Computed values

Bi2Sb2Se3Te3 in Cm / PBE+D4 / atomic volume 30.7 Å³/atom
rock-salt lead selenide in Fm-3m / PBEsol / cell parameter a 6.103 Å / ρ 8.363 g/cm^3 / mean nearest-neighbour (NN) spacing 3.051 Å / shortest Se–X distance (X in the first shell) 3.051 Å / distance from selenium to the furthest atom in its first coordination sphere 3.051 Å; vs observed: a = 6.15 Å (NaCl type), density = 8.15 g/cm³ (300 K)
Al2GaB3N6 in Cm / HSE06@PBE / computed VBM–CBM gap 5.61 eV
Ni2B in I4/mcm / PBE / cell parameter a 4.974 Å / unit-cell parameter c 4.267 Å / ρ 8.067 g/cm^3 / mean nearest-neighbour (NN) spacing 2.133 Å; vs observed: a = 4.989, c = 4.246 Å (CuAl2 type, X-ray powder diffraction), density = 7.9 g/cm³ (CuAl2 type)
ordered W0.75Mo0.25O3 in Cm, +2.4% [100] uniaxial strain / r²SCAN / cell parameter a 10.98 Å / lattice constant b 10.81 Å / unit-cell parameter c 3.802 Å / ρ 6.173 g/cm^3 / mean nearest-neighbour (NN) spacing 1.790 Å / shortest Mo–X distance (X in the first shell) 1.753 Å
RbMn2F6 in Imma / PBE+U / net spin moment 1.00 μ_B/atom
Lu3V8Ru3Ga in Pm-3m / PBE / cell parameter a 6.263 Å
NaBa3N in P63/mmc / PBEsol / near-Fermi-level density of states (DOS, window half-width ≈ 0.2 eV) 0.768 states/eV per atom
CdPbO2, sheet, +1% biaxial strain in its plane / PBE+D3 (remark: doubtful) / E_vac − E_VBM 3.97 eV
SnSi2 in Imm2 / PBE / formation enthalpy 0.12 eV atom⁻¹
Ba3B6Ge2O16 in P-1 / PBEsol / distance from oxygen to the furthest atom in its first coordination sphere 1.506 Å
bromellite (beryllium oxide) / MACE-MPA-0 (machine-learned potential) / bulk modulus K 187 GPa; vs observed: bulk modulus = 224.4 GPa (ground-state structure, not zinc-blende)
VAuSr3O6 in R-3c / PBE+U / largest on-site spin moment 0.000 μ_B
zinc-blende gallium arsenide in F-43m, (110) plane strained biaxially by +1.5% / MACE-MPA-0 (machine-learned potential) / atomic volume 24.1 Å³/atom; vs observed: unstrained GaAs (F-43m): volume = 22.59 Å³/atom (diffraction)
ordered In0.5Al0.5N in P3m1, (11-20) biaxial strain, ε∥ = +2%, ε⊥ = 0 / HSE06@PBE / computed Eg^dir 1.776 eV; vs observed: In0.5Al0.5N (alloy, wurtzite, P63mc): optical gap = 2.56 eV (film, sputtered on sapphire, degenerate n-type 10^20-10^21 cm-3, Burstein-Moss shifted)
TiWNb2O8 in Pm / PBE / cell parameter a 4.881 Å / lattice constant b 2.899 Å / unit-cell parameter c 9.771 Å / ρ 6.552 g/cm^3 / mean nearest-neighbour (NN) spacing 1.998 Å / conventional unit cell angle β 90.94 °